Simulation summary

Crystal & Space group & System & Functional & Remark & Result & experiment \\
\hline
BP & P63/mmc & +1% uniaxial strain along [1-100], other dimensions held & GFN1-xTB (tight binding) & - & elastic strain energy 2.009 meV atom⁻¹; σ (uniaxial, tension positive) 4.045 GPa & - \\
HgAl₂S₄ & Fd3̄m, #227 & on the lattice of HgCr2S4 & HSE & - & theoretical band gap E_g 2.51 eV & - \\
MgCd₂ZnTe₄ & Cm, #8 & +2% biaxial strain in the (001) plane & GGA-PBE & - & elastic strain energy 4.049 meV atom⁻¹; mean in-plane stress σ_∥ (positive = tensile) 0.953 GPa & - \\
SnSi₃C₄ & Cm, #8 & - & PET-MAD-S 1.6 (machine-learned potential) & - & volume per atom 11.7 Å³ per atom & - \\
KBiZr₂O₆ & Pmm2, #25 & at 5 GPa & HSE06@PBE & - & theoretical direct band gap 4.990 eV & - \\
PbSi3C4 & P3m1 & -0.75% uniaxial strain along [11-20] & GGA-PBEsol & - & volume per atom 12.0 Å³ per atom & - \\
Au₃CuSn₂ & Immm, #71 & - & PET-OMAD-S (machine-learned potential) & - & E_form -0.12 eV atom⁻¹ & - \\
Ba₂CuCl₄I₂ & I4/mmm, #139 & - & GGA-PBEsol & - & volume per atom 32.7 Å³ per atom & - \\
antiferrodistortive strontium titanium oxide & - & -2.4% biaxial strain in the (001) plane & GGA-PBE & - & elastic strain energy 14.24 meV atom⁻¹; mean in-plane stress σ_∥ (positive = tensile) -7.717 GPa & - \\
Ga₆SbBi₅ & Cm, #8 & - & GGA-PBEsol & doubtful & D(E) averaged from about 0.4 eV below to about 0.4 eV above E_F 0.093 states/eV per atom & - \\
hexagonal niobium diboride & - & at 10 GPa & AM05 & - & D(E) averaged from about 0.2 eV below to about 0.2 eV above E_F 0.311 states/eV per atom; Fermi velocity averaged over the Fermi surface 8.729 10⁵ m/s & - \\
Ge₂SiN₄ & Imma, #74 & - & MACE-MPA-0 (machine-learned potential) & - & volume per atom 9.5 Å³ per atom & - \\
Ga₈Te₃Se₃S₂ & Cm, #8 & +1.5% uniaxial strain along [010] & PBE+D3(BJ) & - & volume per atom 26.3 Å³ per atom & - \\
Ni₄TiSiO₈ & F4̄3m, #216 & - & PBE+U & - & volume per atom 10.1 Å³ per atom & - \\
PbBi6S10 & R-3m & - & PET-OMat-S+D3(BJ) (machine-learned potential) & - & C44 19.67 GPa & - \\
Sn₆SSe₂Te₃ & C2, #5 & - & GGA-PBE & - & theoretical band gap E_g 0.00 eV & - \\
CdZnTe₂ & P4̄m2, #115 & -1.5% uniaxial strain along [100] & GGA-PBEsol & - & lowest q = 0 optical phonon frequency ν_opt (minus sign if imaginary) 40.49 cm-1 & - \\
BiSbTe3 & - & sheet, -3% biaxial strain in its plane & GGA-PBEsol & - & mean nearest-neighbour distance 3.003 Å; separation of the outermost nuclei along the surface normal 7.708 Å; minimum first-shell distance around Bi 3.015 Å; maximum first-shell bond length around bismuth 3.185 Å & - \\
Zn₆WTeN₈ & Pm, #6 & - & HSE06@PBE & - & theoretical band gap E_g 2.52 eV & - \\
Cd₂InSbO₂ & I4/mmm, #139 & - & GGA-PBEsol & - & volume per atom 18.4 Å³ per atom & - \\
CsCl-type aluminum antimonide & - & - & GGA-PBEsol & - & ρ 5.696 g/cm³; mean nearest-neighbour distance 3.043 Å; a 3.513 Å; average distance from the Al site to its 8 nearest neighbors 3.043 Å & AlSb (F-43m): density 4.26 g/cm³ (300 K) \\
W₃Mn₃B & Fd3̄m, #227 & - & GGA-PBE & - & a 11.21 Å & - \\
CSi₉ & R3m, #160 & - & SCAN & - & D(E) averaged from about 0.2 eV below to about 0.2 eV above E_F 0.029 states/eV per atom & - \\
SnSrTi2O6 & P4mm & - & GGA-PBE & - & volume per atom 13.4 Å³ per atom & - \\
Au₃Se₂ & P4mm, #99 & - & GGA-PBEsol & - & volume per atom 20.6 Å³ per atom & - \\
MnTe & P63/mmc & -1% biaxial strain in the (0001) plane & GGA-PBEsol & - & volume per atom 20.9 Å³ per atom & unstrained MnTe (Fm-3m): volume 26.73 Å³/atom (diffraction) \\
CdZnS₂ & P3m1, #156 & +1.5% biaxial strain in the (11-20) plane & LDA & - & theoretical band gap E_g 1.28 eV & - \\
Ag₃Cu₃Sn₂ & Pmm2, #25 & - & r²SCAN & doubtful: it includes the strain energy of another functional's geometry & E_form 0.10 eV atom⁻¹ & - \\
AuAgPd₂In₂ & P6̄m2, #187 & - & GGA-PBE & - & ρ 11.33 g/cm³; mean nearest-neighbour distance 2.755 Å; a 4.665 Å; c-axis length 5.810 Å; average distance from the Pd site to its 14 nearest neighbors 3.038 Å & - \\
MoIr & R3̄m, #166 & - & GGA-PBE & - & ρ 15.89 g/cm³; mean nearest-neighbour distance 2.760 Å; a 2.760 Å; c-axis length 13.70 Å; average distance from the Ir site to its 12 nearest neighbors 2.772 Å & - \\
RuCu₃Al₈ & C222, #21 & +1% biaxial strain in the (010) plane & LDA & - & a 4.924 Å; length of lattice vector b 8.305 Å; c-axis length 8.564 Å; ρ 4.813 g/cm³; mean nearest-neighbour distance 2.509 Å; minimum first-shell distance around Ru 2.462 Å & - \\
SnPtS₄ & - & nanosheet & HSE & - & theoretical direct band gap 2.656 eV & - \\